Crystal	Symmetry	Case	measured	Theory	Remark	Result
ZrTaAlC	P-3m1, No. 164	-	-	TPSS	doubtful: it includes the strain energy of another functional's geometry	ΔE_f -0.6 eV/atom
NbW2	I4/mmm, No. 139	(001) face, 4.8 Å film	-	DFT-PBE	-	nearest-neighbor distance averaged over all atoms 2.681 Å; film thickness t from the outermost nuclear positions 2.841 Å; shortest nearest-neighbor distance 2.681 Å
Ag (silver)	-	(0001)-oriented film, about 7 Å thick, with Co for the outermost Ag	-	RPBE	-	work function 4.7 eV
TiTaO4	Pmn21, No. 31	-	-	DFT-PBE	-	total magnetic moment per atom 0.1 μB per atom
BiSbI6	P312, No. 149	-	-	r²SCAN+D3(BJ)	-	ΔE_f -0.7 eV/atom
TiPdSi2	Pmn21, No. 31	substitutional Ge on the Si site (Ge_Si) (next to 4 Pd, 4 Si and 3 Ti), 1 in 16	-	PET-OMat-S (machine-learned potential)	-	energy of substitution 0.4 eV
ordered Hf0.5Ti0.5N	P-3m1, No. 164	(10-10) face, 10.7 Å film	-	WC	-	DOS at the Fermi level 0.422 states/eV per atom
TiNiSi2	-	(100) film, about 8 Å thick (on the ordered crystal's own axes), with Nb for the outermost Ti	-	DFT-PBE	-	work function 4.4 eV
CsRbAu2Se2	-	(010)-oriented film, about 11 Å thick (on the ordered crystal's own axes), with Na for the outermost Rb	-	HSE06@PBE	-	IP 4.9 eV
Ni2CuAl	Pmm2, No. 25	-	Ni2CuAl (alloy, Pm-3m): formation enthalpy = -155.6 kJ/mol (high-temperature direct reaction calorimetry)	DFT-PBE	doubtful: it includes the strain energy of another functional's geometry	ΔE_f -0.3 eV/atom
SnCu	-	(10-10)-oriented film, about 7 Å thick, with Au for the outermost Sn	-	DFT-PBEsol	-	work function 4.9 eV
CeAgSb2	P4/nmm, No. 129	(100) face, 8.7 Å film	bulk CeAgSb2 (P4/nmm): band gap = 0 eV (a metal, no gap)	DFT (r2SCAN)	-	calculated bandgap 0.0 eV
ZrWC	P3m1, No. 156	-	-	DFT-PBEsol	-	N(E) within ~0.4 eV of E_F 0.578 states/eV per atom
ScNbSi2	Pmc21, No. 26	(010) face, 5.2 Å film	-	PET-OMAD-S (machine-learned potential)	-	E_surf 1.9 J m-2
GaAl3B2N6	Cm, No. 8	substitutional Zn on the Al site (Zn_Al) (site 3 of 3), 1 in 9	-	DFT (LDA)	doubtful: it includes the strain energy of another functional's geometry	energy of substitution 4.4 eV
Ga2AlAsSb2	P3m1, No. 156	(11-20) face, 4.3 Å film	-	vdW-DF-cx	doubtful: it includes the strain energy of another functional's geometry	E_surf 0.6 J m-2
Hf2ZrS2Se4	Cm, No. 8	substitutional As on the S site (As_S), 1 in 6	-	DFT (LDA)	doubtful: it includes the strain energy of another functional's geometry	energy of substitution 2.4 eV
ordered Ba0.8Sr0.2	-	(100)-oriented film, about 11 Å thick ({210} on the underlying cubic axes), with Ca for the outermost Ba	-	DFT-PBEsol	-	N(E) within ~0.2 eV of E_F 1.182 states/eV per atom
Mg2SnSe3	Immm	Bi substituting for Sn, 1 in 5	-	DFT (r2SCAN)	-	energy of substitution 1.3 eV
Ba2ZrSnO6	P4/mmm, No. 123	substitutional Sr on the Ba site (Sr_Ba), 1 in 6	undoped BaZr0.5Sn0.5O3 (alloy, Pm-3m): band gap = 4.2 eV (UV-vis diffuse reflectance at room temperature)	PW91	-	calculated largest energy gap near the Fermi level 2.222 eV; calculated E_LUMO − E_HOMO 2.222 eV
ordered Mg0.6Zn0.4O	Immm, No. 71	(001) face, 22.7 Å film	-	DFT-PBE	-	E_surf 1.5 J m-2
CoCuAl	F-43m	Cd substituting for Al, 1 in 8	-	MACE-MPA-0 (machine-learned potential)	-	energy of substitution 1.2 eV
Ga5Al2P2As5	Cm, No. 8	neutral As vacancy (V_As) (site 4 of 5), 42-atom cell, from the pure elements	-	revPBE+D3(BJ)	doubtful: it includes the strain energy of another functional's geometry	ΔE_f 3.3 eV
NiSi2	Fm-3m	neutral Ni vacancy, 24-atom cell	-	DFT-PBEsol	-	N(E) within ~0.4 eV of E_F 0.288 states/eV per atom
Fe2Ni3	-	(100)-oriented film, about 7 Å thick ({211} on the underlying cubic axes), with Pd for the outermost Fe	-	DFT-PBEsol	-	total magnetic moment per atom 1.0 μB per atom
ZnHg8S3Te6	P31m, No. 157	-	-	PET-OMat-S (machine-learned potential)	-	G_VRH 14.01 GPa; Young's modulus E in the Hill approximation 37.45 GPa; highest Γ-point phonon frequency of the simulation cell 223.6 cm⁻¹; excess enthalpy over a mechanical mixture of P3m1 Hg3STe2 and P3m1 Zn3STe2 7.336 meV atom⁻¹; polycrystalline Poisson's ratio ν (Hill average) 0.337; speed of sound (longitudinal, polycrystalline) 2.821 km/s
C54-titanium disilicide	-	neutral Si vacancy (V_Si), under -3% of biaxial strain in the (010) plane, 36-atom cell	-	DFT-PBE	-	mean radial displacement of the defect's first coordination shell (positive outward) -0.035 Å; maximum host-atom displacement Δr_max 0.127 Å
Ti12AlIn3N4	Im-3m, No. 229	-	-	DFT-PBE	-	crystallographic density D_x 5.681 g/cm³; nearest-neighbor distance averaged over all atoms 2.263 Å; unit cell dimension a 8.367 Å; Al–neighbour distance averaged over the 12 closest atoms 2.922 Å; In–neighbour distance averaged over the 12 closest atoms 2.970 Å
ordered Mg0.5Zn0.5Cl2	C2/m, No. 12	two-dimensional (2D) nanosheet, 2 layers	-	DFT (LDA)	-	electron affinity (EA) 3.8 eV
Ag3AsS4 (silver thioarsenate)	P-43m, No. 215	substitutional Ge on the As site (Ge_As), 1 in 4	-	DFT (r2SCAN)	doubtful	N(E) within ~0.4 eV of E_F 0.188 states/eV per atom
wurtzite MgO	P63mc	-	MgO (Fm-3m): band gap = 7.8 eV (direct)	LAK	-	calculated bandgap 4.3 eV
TaWMo2S8	P-6m2, No. 187	neutral S vacancy (V_S) (site 2 of 4), 36-atom cell	-	PBE+D3(BJ)	-	N(E) within ~0.4 eV of E_F 0.226 states/eV per atom